Formula & Symmetry & Case & Theory & Remark & Highest zone-center phonon [cm-1] & lab value \\
\hline
TlGaSSe & P63mc & - & r2SCAN+D3(BJ) & without LO-TO splitting & 297 & - \\
CaHfN2 & R-3m & - & LDA & without LO-TO splitting & 639 & - \\
SrPbF6 & R-3 & on the lattice of SrSnF6 & GGA-PBEsol & without LO-TO splitting & 540 & - \\
ordered CdW$_{0.5}$Mo$_{0.5}$N$_{2}$ & P-6m2 & - & MACE-MPA-0 (machine-learned potential) & without LO-TO splitting & 590 & - \\
SiGeO4 & Cc & +1.6% biaxial strain in the (001) plane, other dimensions held & GGA-PBEsol & without LO-TO splitting & 1084 & - \\
HfZr3Pt2N2 & P3m1 & - & GGA-PBEsol & without LO-TO splitting & 501 & - \\
ordered HfPtSe$_{3.5}$Te$_{0.5}$ & P3m1 & under 4 GPa & r2SCAN+rVV10 & without LO-TO splitting & 236 & - \\
Ti-Ta compound Ti$_{5}$Ta & P-62m & - & EAM (force field) & without LO-TO splitting & 279 & - \\
GeBi$_{2}$Te$_{4}$ & R-3m & - & GFN1-xTB (tight binding) & without LO-TO splitting & 181 & highest zone-centre phonon = 152 cm⁻¹ (single crystal, 300 K, Raman scattering) \\
LaAsO$_{3}$ & R3m & - & GGA-PBEsol & without LO-TO splitting & 723 & - \\
SiO2 & C2 & -0.8% biaxial strain in the (010) plane & HSE & without LO-TO splitting & 1236 & unstrained SiO2 (rutile (stishovite), P42/mnm): highest zone-centre phonon = 967 cm⁻¹ (Raman scattering) \\
ordered Mg$_{0.25}$Cd$_{0.75}$S & P-4m2 & - & GGA-PBEsol & without LO-TO splitting & 354 & - \\
AlVO4 & P2/c & - & SevenNet-l3i5 (machine-learned potential) & without LO-TO splitting & 768 & - \\
tellurium trioxide (TeO$_{3}$) & R-3c & -4.5% (11-20) biaxial strain, out-of-plane dimension fixed & r²SCAN & without LO-TO splitting & 906 & - \\
Ag4TeS7 & P1 & - & r²SCAN & without LO-TO splitting & 445 & - \\
SnSi$_{2}$Ge$_{3}$ & Cm & +2% (001) biaxial strain, out-of-plane dimension fixed & PET-OMAD-S (machine-learned potential) & without LO-TO splitting & 422 & - \\
iodine trichloride (ICl$_{3}$) & P-1 & under 6 GPa & r2SCAN+D3(BJ) & without LO-TO splitting & 367 & - \\
ThCdNAs & R-3m & uniaxial [11-20] strain of +1.5%, laterally clamped & GGA-PBEsol & without LO-TO splitting & 528 & - \\
Hg4SeTe3 & P3m1 & on the lattice of Hg4STe3 & r²SCAN & without LO-TO splitting & 165 & - \\
CsLaTeSe & R3m & - & GGA-PBEsol & without LO-TO splitting & 151 & - \\
wurtzite InAs & P63mc & +0.8% uniaxial strain along [0001] & rev-vdW-DF2 & without LO-TO splitting & 206 & InAs (P63mc): highest zone-centre phonon = 217.2 cm⁻¹ (nanostructure, 78 K, Raman scattering) \\
B31 nickel monosilicide & - & -1% isotropic strain within the (100) plane & GGA-PBEsol & without LO-TO splitting & 420 & NiSi (Pnma): highest zone-centre phonon = 398 cm⁻¹ (film, Raman scattering at room temperature) \\
RuPt & P4/nmm & - & vdW-DF-cx & without LO-TO splitting & 244 & - \\
Zr$_{3}$Ti$_{3}$Si$_{2}$P & P-62m & - & GGA-PBEsol & without LO-TO splitting & 414 & - \\
ordered Ta$_{0.5}$Nb$_{0.5}$Mo$_{4}$ & Cmmm & +2% (001) biaxial strain, out-of-plane dimension fixed & MACE-MPA-0 (machine-learned potential) & without LO-TO splitting & 228 & - \\
Y-Ni-Ga compound Y$_{2}$Ni$_{2}$Ga & Immm & - & r²SCAN & without LO-TO splitting & 205 & - \\
Mg2Zn3SSe4 & R3m & +1.6% biaxial strain in the (10-10) plane, other dimensions held & HSE & without LO-TO splitting & 324 & - \\
ordered In$_{0.75}$Ga$_{0.25}$Se$_{0.25}$S$_{0.75}$ & Pm & -3% (001) biaxial strain, out-of-plane dimension fixed & PET-OMat-S (machine-learned potential) & without LO-TO splitting & 333 & - \\
ThSi2-type yttrium disilicide & I4$_{1}$/amd & uniaxial [100] strain of +3%, laterally clamped & GGA-PBEsol & without LO-TO splitting & 417 & - \\
brownmillerite Sr$_{2}$In$_{2}$O$_{5}$ & - & -1.6% [100] uniaxial strain & GGA-PBEsol & without LO-TO splitting & 653 & - \\
ordered In$_{0.2}$Al$_{0.8}$P & R3m & under 4.5 GPa & GFN1-xTB (tight binding) & without LO-TO splitting & 445 & - \\
RbSrCO$_{3}$F & P-6m2 & -1% isotropic strain within the (10-10) plane & r²SCAN & without LO-TO splitting & 1452 & - \\